Calculated properties

1. potassium hexafluoroarsenate(V) (R-3m, no. 166): PBE mean atomic volume 15.7 Å3/atom; vs experiment: volume 14.11 Å³/atom (diffraction)
2. Cs2Cu4ClF11 (C2, no. 5): r2SCAN mean atomic volume 15.6 Å3/atom
3. U4Co7Si6 (Im-3m, no. 229), NSP calculation: r2SCAN mean atomic volume 14.5 Å3/atom
4. SrYbSi2P4 (C2, no. 5): r²SCAN+rVV10 mean atomic volume 21.8 Å3/atom
5. LuCo4In (F-43m, no. 216): r2SCAN mean atomic volume 14.4 Å3/atom
6. Cs2MnO2 (I4/mmm, no. 139): r²SCAN+rVV10 mean atomic volume 26.4 Å3/atom
7. Y2AlGe3 (Pnma): r2SCAN mean atomic volume 21.1 Å3/atom
8. elpasolite Cs2LiGdBr6: PBE mean atomic volume 35.7 Å3/atom
9. LiTiNS (Pmmn, no. 59): r²SCAN+rVV10 mean atomic volume 13.6 Å3/atom
10. disilver selenide (Cmc21, no. 36): r²SCAN+rVV10 mean atomic volume 20.2 Å3/atom; vs experiment: Ag2Se (P212121): volume 19.86 Å³/atom (290 K, diffraction)
11. iron trichloride (C2/m, no. 12): r²SCAN+rVV10 mean atomic volume 23.2 Å3/atom; vs experiment: FeCl3 (R-3): volume 23.12 Å³/atom (diffraction)
12. La3BiO2S4 (P4/nmm, no. 129): r²SCANh mean atomic volume 23.6 Å3/atom
13. AuGeP (R3m, no. 160): r²SCAN+rVV10 mean atomic volume 21.4 Å3/atom
14. Eu3Ga4Si2 (P-62m, no. 189): r2SCAN mean atomic volume 22.7 Å3/atom
15. niobium monoarsenide (I41md, no. 109): r2SCAN mean atomic volume 17.6 Å3/atom; vs experiment: volume 17.39 Å³/atom (diffraction)
16. Cs2CrVF6 (I4/mmm, no. 139): r2SCAN mean atomic volume 16.3 Å3/atom
17. LiVBeH5 (C2/c): r2SCAN mean atomic volume 8.1 Å3/atom
18. ZrInGeTe (P4/nmm, no. 129): r2SCAN mean atomic volume 23.6 Å3/atom
19. BaThO3 (I4/mmm): r2SCAN mean atomic volume 18.5 Å3/atom; vs experiment: BaThO3 (Pm-3m): volume 17.98 Å³/atom (diffraction)
20. V2Cr4GeSe (Pmmm), no spin: PBE mean atomic volume 12.4 Å3/atom
21. YPd2Pt (Cmcm, no. 63): r2SCAN mean atomic volume 17.4 Å3/atom
22. Ba2ZnP2 (Ibam): r²SCAN+rVV10 mean atomic volume 28.2 Å3/atom
23. CsTiCl4 (Amm2, no. 38): r²SCAN+U+rVV10 mean atomic volume 31.0 Å3/atom
24. Ba2MgZn3Bi4 (P-4m2, no. 115): PBE mean atomic volume 30.7 Å3/atom